Simulation summary

| formula | space group | case | theory | remark | result | observed |
|---|---|---|---|---|---|---|
| Sn₃Ge₅ | I4̄2m | - | PBEsol | - | density 6.901 g/cm³; mean distance to the nearest neighbour 2.717 Å; lattice constant a 7.583 Å; mean distance from Sn to its 6 nearest neighbours 2.892 Å; mean distance from Ge to its 6 nearest neighbours 2.845 Å | - |
| In₃Ru | P4₂/mnm | - | r2SCAN+D3(BJ)-ATM | - | volume 22 Å³/atom | - |
| Cu2POF5 | Imm2 | - | r2SCAN | doubtful: it relaxed to a cell whose proportions differ from the given one's by over 8%; without LO-TO splitting | highest zone-center phonon frequency 909 cm-1 | - |
| Ni₄CoFeTa₂ | Cmmm | - | EAM (force field) | - | bulk modulus 215 GPa | - |
| K3TeF | Pm-3m | - | DSH | - | calculated smallest direct gap 4.350 eV | - |
| CuInSe2 | P-4m2 | -3% biaxial strain in the (001) plane | r2SCAN | - | strain normal to the (001) plane 3.855 % | - |
| InAsS | P21/m | +0.8% uniaxial strain along [100] | r2SCAN+SOC | - | volume 22 Å³/atom | - |
| CoMn | Pm-3m | - | r2SCAN+SOC | - | net magnetic moment 2.0 μB/atom | - |
| Lu2Rh3Ge | R-3m | - | r2SCAN | - | density of states within about 0.2 eV of the Fermi level 0.536 states/eV per atom; Drude plasma energy (mean over directions) 4.351 eV; Drude plasma energy (in the basal plane) 3.264 eV; Drude plasma energy (along c) 5.958 eV; resistivity times mean free path, ρλ (mean over directions) 13.27 10⁻¹⁶ Ω m²; resistivity times mean free path, ρλ (in the basal plane) 22.32 10⁻¹⁶ Ω m² | - |
| GaSCl | R3m | - | vdW-DF3-opt1 | - | volume 23 Å³/atom | - |
| cubic lead titanate | Pm3̄m | - | LDA | - | formation energy -2.7 eV/atom | PbTiO3 (tetragonal, P4mm): formation enthalpy -1145.2 kJ/mol (298 K) |
| Ti₂Ba₃S₇ | I4/mmm | - | vdW-DF-cx | - | calculated band gap 0.0 eV | - |
| V10InGa | C2/m | +1% biaxial strain in the (100) plane | r2SCAN | - | lowest optical phonon at the zone centre (negative if imaginary) 71.92 cm⁻¹ | - |
| AlCa | P6₃/mmc | - | LDA | doubtful | density of states within about 0.2 eV of the Fermi level 0.618 states/eV per atom | - |
| AuMoZr₂ | Fm3̄m | at the lattice parameters of Ti₂MoAu | r2SCAN | - | density of states within about 0.2 eV of the Fermi level 0.646 states/eV per atom; mean Fermi velocity 4.862 10⁵ m/s | - |
| ZnCd4S2Se3 | R3m | -2% biaxial strain in the (0001) plane | PET-OMAD-S (machine-learned potential) | - | lowest optical phonon at the zone centre (negative if imaginary) 24.41 cm⁻¹ | - |
| Mg3N2 | R-3c | - | PBEsol | doubtful | static dielectric constant 13 | - |
| SiSe₂O₆ | P2₁/c | - | PBEsol | - | transverse speed of sound in a polycrystal 2.913 km/s; elastic Debye temperature 408.3 K | - |
| In₂AuAg₅ | I4/mmm | - | WC | - | density of states within about 0.2 eV of the Fermi level 0.306 states/eV per atom | - |
| In4PAs2Sb | I-4 | - | optB88-vdW | doubtful: it includes the strain energy of another functional's geometry | formation energy -0.2 eV/atom | - |
| LiCsI₂ | P4/nmm | -3% uniaxial strain parallel to [001] | evGW0@r2SCAN | - | calculated smallest direct gap 6.488 eV | - |
| Cs2SnHgCl6 | R-3 | - | HSEsol | - | calculated band gap 1.3 eV | - |
| CuZnZr | P6̄m2 | - | MS-PBEl | - | formation energy -0.3 eV/atom | - |
| RbAsS2 | Cc | - | optPBE-vdW | - | volume 32 Å³/atom | - |
| W (tungsten) | Pm3̄n | -1.2% isotropic strain within the (110) plane | r2SCAN | - | lowest optical phonon at the zone centre (negative if imaginary) 101.5 cm⁻¹ | - |
| TlBiSe₃ | R3m | - | HSE06+D3(BJ) | - | mean electron effective mass 0.19 m_e | - |
| BeO | F-43m | at 4 GPa | PBEsol | - | volume 7 Å³/atom | BeO (P63mc) at ambient pressure: volume 6.90 Å³/atom (diffraction) |
| GeSn6C | P3m1 | +2.4% biaxial strain in the (0001) plane, other dimensions held | PET-MAD-S 1.6 (machine-learned potential) | - | energy relative to the unstrained cell 9.833 meV/atom; mean in-plane stress, positive in tension 2.197 GPa | - |
| Br₃F | Cmc2₁ | 4 GPa | LDA | without LO-TO splitting | highest zone-center phonon frequency 300 cm-1 | - |
| Ca₄SeTe₃ | R3m | - | LDA | doubtful: it includes the strain energy of another functional's geometry | formation energy -1.4 eV/atom | - |
| Ga₃Cu₂La | P6/mmm | - | MACE-MPA-0 (machine-learned potential) | - | bulk modulus 82 GPa | - |
| Co₂MgB₂ | I4/mmm | - | PBEsol+DMFT | - | largest lasting moment of a d shell in the paramagnet 0.069 μB; largest instantaneous moment of a d shell 1.375 μB; mass enhancement of the quasiparticles 1.232 | - |